First-principles data

Crystal; Space group; System; lab value; Functional; Remark; Calculated minimum direct band gap [eV]
monoclinic Cu₂HgSSe₃Ti; Cm; -; -; r2SCAN+SOC; -; 0.439
orthorhombic ZnSiN2; Pna21; -; -; MS1; doubtful: the cell may not be fully relaxed; 3.952
CsMg2Zn2As3; Pmmm; -; -; HSEsol; -; 1.394
tetragonal Al₃CuP₂Se₂; P4̄m2; +1% biaxial strain in the (001) plane; -; M06-SX; -; 2.105
trigonal Hg₂Mg₂SSe₃; P3m1; -; -; hybrid DFT (HSE06); -; 0.958
cubic double perovskite AlNbO₆Sr₂; -; +1.6% uniaxial strain along [110], other dimensions held; -; r2SCAN+D3(BJ)-ATM; -; 3.431
orthorhombic AlGaNP; Pmc2₁; -; -; PBEsol+D3(BJ); doubtful: the gap is so narrow that the bands may be crossed or inverted; 0.256
orthorhombic In₂LuN₅Sc₂; Imm2; -; -; HISS+SOC; -; 2.969
BaSiS3; C2/m; -; -; MS-PBEl; -; 3.550
tetragonal Ag₂SiTe₄Zn; I4̄; -; -; AM05; -; 0.634
rhombohedral GaInO₄Zn; R3m; -3% biaxial strain in the (0001) plane, other dimensions held; unstrained GaInO4Zn (R-3m): band gap = 3.27 eV (powder, optical gap); r2SCAN0; -; 4.263
orthorhombic Al₃As₂GaP₂; Amm2; at 4 GPa; -; revM06; -; 3.397
tetragonal B₂GaN₂P; I4̄m2; at 3 GPa; -; DFT (LDA); -; 0.955
orthorhombic Au₂BaGeSe₄; I222; -; -; MS-PBEl; -; 0.818
rhombohedral As₂Na₄Zn; R3̄m; -1.6% biaxial strain in the (0001) plane; -; r2SCAN0; -; 2.261
monoclinic Ge₃S₄Sn; Pm; +1.2% biaxial strain in the (001) plane; Ge0.75Sn0.25S (Pnma): smallest direct gap = 1.43 eV (nanostructure, diffuse reflectance); GW (G0W0@HSE06); -; 2.095